Calculated properties

Crystal	Space group	System	experiment	Theory	Remark	Result
Na4Eu2SiAs4	Cc	-	-	PBE+U	-	lattice constant a 9.590 Å; lattice constant b 16.56 Å; lattice constant c 7.418 Å; β of the conventional cell 91.40 °
orthorhombic HfSnO4	No. 65	-	-	PET-MAD-S 1.6+D3(BJ) (machine-learned potential)	without LO-TO splitting	top optical phonon 786 cm⁻¹
NiCuAl2	P4/mmm	-	-	EAM (force field)	doubtful: it relaxed to a cell whose proportions differ from the given one's by over 8%; without LO-TO splitting	top optical phonon 288 cm⁻¹
cubic ordered Mg0.5Zn0.5Sc2O4	No. 216	under uniaxial strain of -2.4% in the [001] direction	-	GLLB-SC	-	hole mass (harmonic mean over directions) 1.691 m_e
Cr2In	I4/mmm	-	-	r2SCAN meta-GGA	without LO-TO splitting	top optical phonon 354 cm⁻¹
hexagonal V2WP3	No. 190	-	-	r2SCAN meta-GGA	-	volume 13.7 Å³ per atom
monoclinic ordered Sn0.25Si0.75O2	No. 12	same cell size and shape as GeSi3O8	-	r2SCAN+rVV10	-	calculated smallest direct gap 4.866 eV
rhombohedral CrNiCl3Br3	No. 146	-	-	DFT-LDA	doubtful: it includes the strain energy of another functional's geometry	energy of formation -0.88 eV per atom
Na2PtH6	Fm-3m	+3% biaxial strain in the (001) plane	-	rVV10	-	calculated band gap 3.30 eV
orthorhombic ordered MgS0.5Se0.5	No. 31	-	-	revPBE	-	lowest optical phonon at the zone centre (negative if imaginary) 69.97 cm⁻¹
monoclinic Mo6C5	No. 12	ε_biax = +1.6% in the (001) plane, all other strains zero	-	PET-MAD-S 1.6 (machine-learned potential)	-	energy relative to the unstrained cell 9.169 meV/atom; mean in-plane stress, positive in tension 7.806 GPa
tetragonal CuHgI4	No. 115	-	-	vdW-DF2	-	density of states within about 0.2 eV of the Fermi level 0.880 states/eV per atom
tetragonal W4VN5	No. 87	-	-	r2SCAN meta-GGA	-	density of states within about 0.2 eV of the Fermi level 0.438 states/eV per atom; spin polarisation near the Fermi level 54.62 %; largest spin moment on one atom 2.062 μB
trigonal Ba2LaFe3O9	No. 164	+2% strain along [11-20], no Poisson relaxation	-	DFT-LDA	-	density of states within about 0.4 eV of the Fermi level 0.342 states/eV per atom; spin polarisation near the Fermi level -48.08 %; largest spin moment on one atom 2.616 μB; energy relative to the unstrained cell 4.309 meV/atom; uniaxial stress, positive in tension 6.429 GPa
trigonal NbHf2C2N	No. 156	-	-	revPBE	-	volume 12.0 Å³ per atom
trigonal ordered AlP0.5Sb0.5	No. 156	-3% strain along [11-20], no Poisson relaxation	-	DFT (PBEsol)	-	energy relative to the unstrained cell 8.471 meV/atom; uniaxial stress, positive in tension -3.715 GPa
orthorhombic TiRuNi2Si8	No. 65	pressurized to 12 GPa	-	DFT (PBE)	-	density of states within about 0.4 eV of the Fermi level 0.291 states/eV per atom
hexagonal MoSSe	No. 187	-1.5% strain along [11-20], no Poisson relaxation	MoSSe (P3m1): band gap 1.96 eV (film, 1 layer, 13 K, scanning tunnelling spectroscopy)	GFN1-xTB (tight binding)	-	calculated band gap 0.62 eV
tetragonal GdRu4Ga8	No. 139	(001)-plane biaxial strain: +3%	-	DFT (PBEsol)	-	net moment 0.44 μB per atom
orthorhombic Mn2CoNi	No. 47	-	-	PET-OMat-S (machine-learned potential)	-	volume 10.6 Å³ per atom
tetragonal ordered Sn0.5Si0.5O2	No. 113	-	-	optB88-vdW	-	calculated smallest direct gap 2.253 eV
rhombohedral CaZnSn2O6	No. 146	-	-	DFT (PBE)	-	density 5.636 g/cm³; mean distance to the nearest neighbour 2.087 Å; lattice constant a 5.480 Å; lattice constant c 14.92 Å; mean distance from the Ca site to its 6 nearest neighbours 2.370 Å
Nb2CN	P4/mmm	+3% shear strain between [001] and [110]	-	r2SCAN+rVV10	-	mean Fermi velocity 7.951 10⁵ m/s
rhombohedral Mn2Te3	No. 167	(0001)-plane biaxial strain: -1.6%	-	DFT (PBEsol)	doubtful	lattice constant c 17.39 Å; mean distance to the nearest neighbour 2.616 Å; shortest distance from Te to its first shell of neighbours 2.616 Å